First-principles data

At the GGA-PBE level, the (100) surface plane of cristobalite-type GeO₂ (P4₁2₁2) (thickness t = 9.9 Å) shows an E_vac − E_VBM of 8.31 eV.
At the rev-vdW-DF2 level, Ga1 Ge2 Sb1 Te5 (P3m1) shows an a-axis length of 4.194 Å and a unit-cell edge length c of 16.71 Å.
At the GGA-PBEsol level, As2 Ga3 Sb1 (Imm2) shows a cell volume per atom of 24.5 Å³/atom.
At the SevenNet-l3i5 (machine-learned potential) level, a neutral Mg-on-Zn antisite (site 3 of 4) in MgCdZn4O6 (Cm) (24-atom cell, from the pure elements) shows a formation energy of -2.39 eV.
According to GGA-PBE, a neutral V_Sr center in Ba1 Mg1 O6 Sr1 W1 (F-43m) (40-atom host supercell, chemical potentials taken from the elemental phases) has a formation energy of 8.17 eV.
According to revPBE, the (010) surface plane of Hf1 Si2 Ti1 (P2₁/m) (thickness t = 5.6 Å) has a WF of 3.83 eV.
According to PET-OMAD-S (machine-learned potential), C54 TiGe₂ (Fddd) has a cell volume per atom of 15.5 Å³/atom. Experimentally, it has a volume of 15.97 Å³/atom (diffraction).
According to HSE, the (110) surface plane of Bi1 Ga2 Sb1 (I-42d) (thickness t = 4.5 Å) has an E_vac − E_VBM of 4.95 eV.
According to HSE06@PBE, the (110) surface plane of 3C-SiC (H-passivated thin film, t = 10.8 Å) has a calculated minimum direct energy gap of 2.839 eV. Experiment gives bulk SiC (cubic, F-43m) a smallest direct gap of 6.0 eV (300 K).
At the GGA-PBE level, a neutral Hᵢ center in Na1 O4 Re1 (C2/c) (24-atom host supercell) shows a total spin magnetic moment of the cell of 1 Bohr magnetons and a largest on-site spin moment of 0.672 Bohr magnetons.
According to GGA-PBE, CsRbH2 (P4/mmm) (remark: doubtful: it includes the strain energy of another functional's geometry) has a mixing enthalpy with respect to Fm-3m RbH and Fm-3m CsH of 10.66 meV atom⁻¹.
At the GGA-PBE level, the (010) surface of BaSrCuO3 (Imm2) (6.0 Å film) shows a WF of 2.69 eV.
According to PET-MAD-S 1.6 (machine-learned potential), a neutral V_Se center in Pt1 Se1 Te1 (P3m1) (27-atom host supercell, chemical potentials taken from the elemental phases) (remark: doubtful: it includes the strain energy of another functional's geometry) has a formation energy of 1.67 eV.
At the GGA-PBEsol level, the (11-20) surface plane of Au1 Cu2 In2 Ni1 (P3m1) (thickness t = 8.8 Å) shows an electronic density of states near the Fermi level (within about 0.2 eV) of 0.411 states/eV per atom.
According to PET-MAD-S 1.6 (machine-learned potential), Hf1 N2 Ti1 (P-6m2) has a formation energy per atom of -1.89 eV atom⁻¹.
At the GGA-PBE level, AgIn (C2/m) shows a cell volume per atom of 21.7 Å³/atom.